Simulation summary

## PtNi2Al3 (Cmmm)
GGA-PBEsol results
volume: 12.6 Å³/atom

## orthorhombic Mg2BiSb3O12 (Cmm2)
r²SCAN results
volume: 11.6 Å³/atom

## monoclinic ordered Sn0.75Si0.25O2 (C2/m)
GGA-PBEsol results
volume: 11.0 Å³/atom

## tetragonal ordered NaZnAs0.25P0.25Sb0.5 (I4mm)
GGA-PBEsol results
volume: 21.5 Å³/atom

## orthorhombic Mg5ZnCdSe7 (Imm2)
PET-OMat-S (machine-learned potential) results
volume: 21.2 Å³/atom

## trigonal In6SbAs2P3 (P31m)
r²SCAN results
volume: 28.1 Å³/atom

## rhombohedral ordered Cd0.75Zn0.25Te0.75Se0.25 (R3m)
Stillinger-Weber (force field) results
volume: 30.9 Å³/atom

## Ru (Fm-3m)
r²SCAN results
volume: 13.6 Å³/atom
measured: Ru (P63/mmc): volume 13.55 Å³/atom (diffraction)

## vacancy-ordered double perovskite Rb2HfCl6
SevenNet-0 (machine-learned potential) results
volume: 31.3 Å³/atom

## monoclinic Hg2ZnTe3 (C2)
GGA-PBEsol results
volume: 28.5 Å³/atom

## K2NiF6 (Fm-3m)
DFT-LDA results
volume: 12.9 Å³/atom

## tetragonal Ir4Pt (I4/m)
GGA-PBEsol results
volume: 14.3 Å³/atom

## Sc2Nb2AuAg (Cm)
PET-OMat-S (machine-learned potential) results
volume: 19.4 Å³/atom

## NaAgSc2Te2Se2 (P4/mmm)
DFT-LDA results
volume: 22.5 Å³/atom

## monoclinic MoTeSe (C2/m)
DFT-LDA results
volume: 22.5 Å³/atom

## monoclinic FeVS2Te2 (Cm)
PBE+D3(BJ) results
volume: 18.9 Å³/atom

## Ge3Si (R3m)
GGA-PBE results
volume: 22.9 Å³/atom

## Mg6SiSn2 (Immm)
PET-MAD-S 1.6 (machine-learned potential) results
volume: 24.1 Å³/atom

## trigonal Al6PN2As3 (P31m)
DFT-LDA results
volume: 17.1 Å³/atom

## rhombohedral Ag3AuS2 (R32)
DFT-LDA results
volume: 21.8 Å³/atom
measured: Ag3AuS2 (P4132): volume 19.13 Å³/atom (diffraction)

## rhombohedral YAlO3 (R-3c)
SCAN results
volume: 10.0 Å³/atom
measured: YAlO3 (P63/mmc): volume 12.34 Å³/atom (diffraction)

## CoIrPdNi5Si8 (Pm)
MACE-MPA-0 (machine-learned potential) results
volume: 12.7 Å³/atom

## orthorhombic WMo2Si6 (C222)
MACE-MPA-0 (machine-learned potential) results
volume: 13.4 Å³/atom

## orthorhombic ordered Cd0.8Hg0.2Te0.6Se0.4 (Imm2)
PET-OMat-S+D3(BJ) (machine-learned potential) results
volume: 32.3 Å³/atom